Relaxed structures from a DFT study of interstitial Au in La2O3 (Ia-3)

They can include metastable forms and reference structures, such as a clean host or a free molecule. Learned potentials proposed many of the starting structures, and made any amorphous part.

A periodic cell (AuLa32O48, atomic moments summing to 0.8 μB), relaxed in r2SCAN:
81
Lattice="0 0 -11.3787 0 11.3787 0 11.3787 0 0" pbc="T T T"
La 8.514 8.216 -11.377
O 4.026 1.481 -10.296
O 7.262 4.258 -10.25
O 1.575 7.136 -10.234
O 9.829 9.902 -10.242
O 7.272 1.301 -9.968
O 4.456 9.684 -9.974
O 10.278 1.568 -9.931
O 1.14 4.113 -9.932
O 6.839 7.263 -9.914
O 4.207 4.556 -9.819
O 9.907 6.845 -9.81
O 1.448 10.211 -9.816
La 5.649 2.922 -8.894
La 0.017 8.507 -8.885
Au 6.166 11.365 -8.551
La 2.49 5.678 -8.547
La 8.21 5.676 -8.55
La 3.138 11.367 -8.549
La 9.053 11.366 -8.548
La 0.016 2.849 -8.213
La 5.651 8.432 -8.201
O 1.447 1.147 -7.281
O 9.907 4.51 -7.287
O 4.207 6.8 -7.277
O 6.838 4.092 -7.183
O 1.139 7.244 -7.165
O 10.277 9.788 -7.167
O 4.452 1.677 -7.123
O 7.274 10.045 -7.139
O 9.828 1.453 -6.854
O 1.574 4.221 -6.862
O 7.262 7.095 -6.848
O 4.028 9.875 -6.8
La 2.828 2.522 -5.693
La 8.514 3.141 -5.721
La 5.682 5.661 -5.691
La 11.364 5.663 -5.697
La 2.819 8.172 -5.689
La 8.554 8.819 -5.671
La 0.02 11.361 -5.679
La 5.625 11.326 -5.6
O 7.251 1.429 -4.554
O 4.093 4.22 -4.529
O 9.8 7.113 -4.523
O 1.575 9.89 -4.522
O 10.192 4.075 -4.254
O 1.147 1.562 -4.231
O 4.528 7.258 -4.239
O 6.85 9.772 -4.202
O 4.219 1.145 -4.086
O 7.149 4.508 -4.123
O 1.443 6.822 -4.107
O 9.92 10.191 -4.103
La 5.683 2.845 -3.19
La 11.373 8.51 -3.17
La 3.165 5.679 -2.859
La 8.848 5.679 -2.86
La 2.493 11.365 -2.86
La 8.211 11.368 -2.86
La 11.376 2.846 -2.549
La 5.686 8.51 -2.53
O 9.921 1.165 -1.617
O 1.443 4.534 -1.613
O 7.15 6.848 -1.593
O 4.218 10.206 -1.634
O 6.848 1.584 -1.519
O 4.527 4.099 -1.479
O 10.192 7.28 -1.463
O 1.148 9.788 -1.486
O 1.576 1.463 -1.195
O 9.801 4.243 -1.196
O 4.095 7.136 -1.188
O 7.252 9.927 -1.168
La 5.627 0.03 -0.122
La 8.554 2.536 -0.049
La 2.818 3.183 -0.03
La 5.682 5.695 -0.025
La 11.363 5.693 -0.022
La 2.83 8.834 -0.024
La 0.019 11.371 -0.041
